Formula	Space group	System	Method	Remark	Result	experiment
Al	Fm-3m	(001) surface, 10.0 Å film	WC	doubtful	density of states N(E) averaged over approximately EF ± 0.2 eV 0.435 states/eV per atom	-
Pb2SnSe3	P-3m1, #164	(11-20) surface, film 4.3 angstroms in thickness	DFT (PBEsol)	-	theoretical lowest direct bandgap 1.383 eV	Pb2SnSe3 (alloy, Fm-3m): band gap = 0.1 eV (film, doped, 2 K, infrared Landau-level magneto-spectroscopy)